Compound, Symmetry, Case, Theory, Remark, Result, measured
SnNaAs, P63mc, -, rev-vdW-DF2, -, frequency of the lowest Γ-point optical mode (negative values denote imaginary frequencies) 33.47 1/cm; average lattice thermal conductivity at 300 K 1.654 W/(m·K); lattice thermal conductivity perpendicular to the c axis at 300 K 1.989 W/(m·K); c-axis component of the lattice thermal conductivity tensor at 300 K 0.983 W/(m·K); mean κ_lat of the monoisotopic crystal at T = 300 K 1.668 W/(m·K), -
Ba4Te3O, Pm-3m, -, r2SCAN, -, frequency of the lowest Γ-point optical mode (negative values denote imaginary frequencies) -161.7 1/cm; optical anisotropy Δn (ne − no) 0.000, -
Ge2SSe3, Cm, -1.2% biaxial strain in the (001) plane, r2SCAN+D3(BJ), -, frequency of the lowest Γ-point optical mode (negative values denote imaginary frequencies) 56.83 1/cm, -
S, Cmcm, -, PET-OMat-S+D3(BJ) (machine-learned potential), -, frequency of the lowest Γ-point optical mode (negative values denote imaginary frequencies) 60.83 1/cm, -
LiScBaSSe2, Cmcm, -, PBEsol, -, frequency of the lowest Γ-point optical mode (negative values denote imaginary frequencies) 66.58 1/cm; mean electronic dielectric constant ε∞ 7.336; long-wavelength index of refraction (isotropic average) 2.709, -
RuLuRbH6, F-43m, -, r2SCAN, -, frequency of the lowest Γ-point optical mode (negative values denote imaginary frequencies) -32.16 1/cm; mean electronic dielectric constant ε∞ 4.895; long-wavelength index of refraction (isotropic average) 2.212; optical anisotropy Δn (ne − no) 0.000, -
GaPO4, Cmcm, on the lattice of GaVO4, r2SCAN+D3(BJ), -, frequency of the lowest Γ-point optical mode (negative values denote imaginary frequencies) -84.12 1/cm; mean electronic dielectric constant ε∞ 3.188; long-wavelength index of refraction (isotropic average) 1.786, "unstrained GaPO4 (P3121): electronic permittivity 2.57 (optical); unstrained GaPO4 (quartz type, P3121): refractive index 1.603 (at 589 nm)"
Al6Sc2Y, P6/mmm, -, HSE06, -, frequency of the lowest Γ-point optical mode (negative values denote imaginary frequencies) 146.2 1/cm, -
CuPb2O4, I4/mmm, -, r2SCAN, -, frequency of the lowest Γ-point optical mode (negative values denote imaginary frequencies) -56.75 1/cm, -
wolframite-type InVO4, P2/c, +1.5% biaxial strain in the (100) plane, r2SCAN, -, frequency of the lowest Γ-point optical mode (negative values denote imaginary frequencies) 78.85 1/cm; mean electronic dielectric constant ε∞ 6.181; long-wavelength index of refraction (isotropic average) 2.486, -
ordered Nb0.5Ta0.5W2, Cmmm, -, PBEsol, -, frequency of the lowest Γ-point optical mode (negative values denote imaginary frequencies) 147.7 1/cm; dimensionless electron–phonon coupling λel-ph 0.158; mean free path of electrons at 300 K 28.48 nm, -
GaRuSr2, R3m, -, PET-MAD-S 1.6 (machine-learned potential), -, frequency of the lowest Γ-point optical mode (negative values denote imaginary frequencies) 75.38 1/cm, -
Nb2PbO6, C2/m, -3% (001) biaxial strain, r2SCAN, -, frequency of the lowest Γ-point optical mode (negative values denote imaginary frequencies) 56.01 1/cm, -
Ag4PdSr, P-6m2, "biaxially strained by -3% in the (10-10) plane, cell otherwise fixed", PET-OMAD-S (machine-learned potential), -, frequency of the lowest Γ-point optical mode (negative values denote imaginary frequencies) 40.86 1/cm, -
In3NPAs, P3m1, -, SevenNet-0 (machine-learned potential), -, frequency of the lowest Γ-point optical mode (negative values denote imaginary frequencies) 34.86 1/cm, -
NOClF4, I4cm, -, PBEsol+D3(BJ), -, frequency of the lowest Γ-point optical mode (negative values denote imaginary frequencies) 43.50 1/cm, -
ThNBr, P4/nmm, -1.5% (001) biaxial strain, r2SCAN, -, frequency of the lowest Γ-point optical mode (negative values denote imaginary frequencies) 72.50 1/cm, -
L12 Rh3Ta, Pm-3m, shear strain of +4.5% between the [110] and [001] directions, r2SCAN, -, frequency of the lowest Γ-point optical mode (negative values denote imaginary frequencies) 107.0 1/cm, -
ZnPd7, I4/mmm, -, PBEsol, -, frequency of the lowest Γ-point optical mode (negative values denote imaginary frequencies) 101.2 1/cm, -
CdLaMg2P3, P63/mmc, -, r2SCAN, -, frequency of the lowest Γ-point optical mode (negative values denote imaginary frequencies) 14.20 1/cm, -
ordered Sr0.5Ca0.5Se2, P2/c, -, PBEsol, doubtful: this method may have relaxed the cell to another structure than the given one, frequency of the lowest Γ-point optical mode (negative values denote imaginary frequencies) 34.63 1/cm, -
AlFe2Mn, Fm-3m, -, HSE06, not the ground state; doubtful, frequency of the lowest Γ-point optical mode (negative values denote imaginary frequencies) -344.4 1/cm, -
CdGeN2, I-42d, -, PBEsol, -, frequency of the lowest Γ-point optical mode (negative values denote imaginary frequencies) 114.9 1/cm, -
NbCu5, F-43m, at 6 GPa, PET-OMat-S (machine-learned potential), -, frequency of the lowest Γ-point optical mode (negative values denote imaginary frequencies) 70.43 1/cm, -